Compound  Space group  System  Theory  Remark  Result  experiment
BaPbHf$_2$O$_6$  P4/mmm  -  PBE  -  lowest q = 0 optical phonon frequency ν$_{opt}$ (minus sign if imaginary) -70.18 cm⁻¹  -
WTe2  R3m  -  LAK  -  calculated E$_{gap}$ 1.08 eV  WTe2 (Pmn21): band gap = 0.07 eV (nanostructure, 1 layer, micro-focus laser ARPES at 30-40 K)
Ti$_2$Nb$_3$Mo$_3$  Pmm2  under biaxial strain of -1.2% in the (010) plane  r2SCAN  -  calculated E$_{gap}$ 0.00 eV  -
ordered Hf$_{0.75}$Zr$_{0.25}$S$_{1.25}$Se$_{0.75}$  Pm  +3% uniaxial strain parallel to [100]  LDA  doubtful: the gap is so narrow that the bands may be inverted  CBM effective mass 0.41 m_0  -
HfZr2TiO8  C222  -2% uniaxial strain along [100]  PBEsol  -  calculated E$_g$^dir 3.095 eV  -
ordered YSc$_{0.5}$In$_{0.5}$N$_2$  I$\bar{4}$m2  under biaxial strain of +4.5% in the (001) plane  MACE-MPA-0 (machine-learned potential)  -  mean atomic volume 14.4 Å3/atom  -
Ge2SiN4  Cc  -  r²SCAN+D3(BJ)-ATM  -  direction-averaged optical dielectric constant 4.958; directionally averaged long-wavelength refractive index 2.227  -
TiSe$_2$O$_6$  P2$_1$/c  under biaxial strain of +1.6% in the (001) plane  PBEsol  -  mean atomic volume 14.3 Å3/atom  unstrained TiSe2O6 (P21/c): volume = 13.75 Å³/atom (diffraction)
Na$_2$Li$_2$OS  R$\bar{3}$m  -  HSE06@PBE  -  calculated E$_g$^dir 2.903 eV  -
4H-SiC  -  under 9 GPa  PBEsol  -  static relative permittivity 10.4  SiC (4H, P63mc) at ambient pressure: static permittivity = 10 (300 K)
VPtSi  F$\bar{4}$3m  in the unit cell of VRuSi  PBE  -  electronic DOS in a window of about ±0.2 eV centered on the Fermi energy 0.738 states/eV per atom; average v$_F$ 1.874 10⁵ m/s; spin polarization ratio near the Fermi energy 90.81 %; maximum spin magnetic moment on a single atom 0.930 Bohr magnetons  -
RuGeS4  Cmmm  at 2.5 GPa  PBE  -  mean atomic volume 18.4 Å3/atom  -
Fe$_3$NiO$_4$  Pmmm  under biaxial strain of +2% in the (001) plane  PBEsol  -  maximum first-shell O–neighbour separation r$_{max}$ 2.157 Å; perpendicular strain ε$_⊥$ along the (001) normal -3.622 %  -
ordered AlP$_{0.5}$As$_{0.5}$  R3m  -  GFN1-xTB (tight binding)  -  elastic constant C$_{44}$ 29.45 GPa  -
ordered Sn$_{0.5}$Ge$_{0.5}$O$_2$  Cmmm  -  PBE  -  bulk modulus 173 GPa  -
Ge3SiO8  C2/m  -  CHGNet 0.3.0 (machine-learned potential)  -  mean atomic volume 9.3 Å3/atom  -
Nb$_2$Ni$_3$Ag  R$\bar{3}$m  -  MS2  -  electronic DOS in a window of about ±0.2 eV centered on the Fermi energy 0.885 states/eV per atom; spin polarization ratio near the Fermi energy 27.06 %; maximum spin magnetic moment on a single atom 0.603 Bohr magnetons  -
ordered Zr$_{0.5}$Ti$_{0.5}$N  P4/mmm  +0.5% uniaxial strain parallel to [001]  PBE  -  mean atomic volume 11.0 Å3/atom  -
CdMnCl$_4$  -  2D form, strained +2.4% along both in-plane axes  PW91  -  VBM depth below vacuum 6.84 eV  -
InAl$_2$BN$_4$  Amm2  -  HSE06@PBE  -  calculated E$_{gap}$ 1.27 eV  -
ordered InAl$_{0.5}$Ga$_{0.5}$O$_3$  R3  -  PBEsol  -  a 5.209 Å; c 13.59 Å; crystallographic density D$_x$ 6.587 g/cc; mean nearest-neighbour distance 1.958 Å; shortest Ga–neighbor distance in the first coordination shell 1.947 Å; maximum first-shell Ga–neighbour separation r$_{max}$ 2.094 Å  -
cubic ZnS  -  under biaxial strain of +2.4% in the (001) plane  PET-OMAD-S (machine-learned potential)  -  mean atomic volume 19.6 Å3/atom  unstrained ZnS (F-43m): volume = 20.51 Å³/atom (diffraction)
TaHfMoC$_3$  P3m1  -  PBEsol  -  calculated E$_{gap}$ 0.00 eV  -
CaZnF$_2$I$_2$  R$\bar{3}$m  -  PBE  -  E$_f$ -1.73 eV/atom  -